Crystal & Symmetry & Case & Theory & Calculated min. direct gap [eV] & lab value \\
\hline
Lu4C2TeSe & R3m & on the lattice of In4C2TeSe & r2SCAN+D3(BJ) & 0.437 & - \\
ordered Hf₀.₅Zr₀.₅S₂ & - & two-dimensional crystal & HSE06@PBE & 2.092 & - \\
β-MgCl₂ & P-3m1 & - & GW (G₀W₀@PBE) & 8.172 & MgCl2 (R-3m): band gap = 7.5 eV (estimated from Cl K X-ray emission and absorption spectra) \\
Sr₂ScNbO₆ & I4/m & +3% strain applied along the [100] axis & r2SCANh & 4.222 & - \\
ordered GaP₀.₂₅As₀.₇₅ & I-42m & (001) in-plane biaxial strain of -3% & TASK & 1.808 & GaP0.25As0.75 (alloy, F-43m): band gap = 1.72 eV (film, photoluminescence) \\
ScCu2InO4 & P-3m1 & -1% biaxial strain in the (0001) plane & LDA & 1.247 & - \\
BaFCl & P4/nmm & (001) in-plane biaxial strain of +2.25% & PBE & 5.498 & - \\
In₇GaP₆As₂ & Pm & - & HSE06@PBE & 1.300 & - \\
YIn₄N₅ & I4/m & - & HSE06 & 1.819 & - \\
HfTiZr₂O₈ & P-42m & -2% strain applied along the [001] axis & r2SCAN & 3.936 & - \\
CO2 & C2 & - & mBJ & 9.672 & - \\
ReO3-type WO₃ & - & -3% strain along [110], no Poisson relaxation & GW (G₀W₀@PBE) & 2.163 & unstrained WO3 (P21/c): smallest direct gap = 3.5 eV (direct optical gap, photoelectrochemical) \\
BAl2Sb3 & I-4m2 & - & PBE0 & 1.489 & - \\
WSTe & P-3m1 & - & PBE0 & 2.781 & - \\
brookite TiO2 & Pbca & +3% biaxial strain in the (100) plane, other dimensions held & HSE06 & 4.080 & unstrained TiO2 (brookite, Pbca): band gap = 3.0 eV \\
Pb₂ZrTiO₆ & Amm2 & - & PBEsol & 2.683 & - \\
Se₅S & P1 & -2% strain applied along the [001] axis & HSE06@PBE & 1.970 & - \\
cubic BaZrO₃ & Pm-3m & (110) in-plane biaxial strain of -1% & PBE0 & 5.634 & unstrained BaZrO3 (cubic perovskite, Pm-3m): smallest direct gap = 4.86 eV (UV-visible transmittance) \\
ordered Sn₀.₁₂₅Si₀.₈₇₅C & Cm & under +3% shear between [001] and [010] & HSE06@PBE & 2.604 & - \\
WS₂ & P6₃/mmc & (0001) in-plane biaxial strain of +2% & HSE06 & 2.090 & unstrained WS2 (P63/mmc): smallest direct gap = 1.97 eV (spectroscopic ellipsometry) \\
BaPbZr₂O₆ & Amm2 & (001) in-plane biaxial strain of +2.4% & PBE & 3.288 & - \\
PbGeO₃ & Cm & +2% strain along [100], no Poisson relaxation & HSE06@PBE & 1.239 & - \\
MoSSe & P-3m1 & +4.5% strain along [0001], no Poisson relaxation & PBE+D3(BJ) & 1.625 & - \\
Cs₃Ta₂NbO₉ & P-3m1 & - & HSE06@PBE & 3.346 & - \\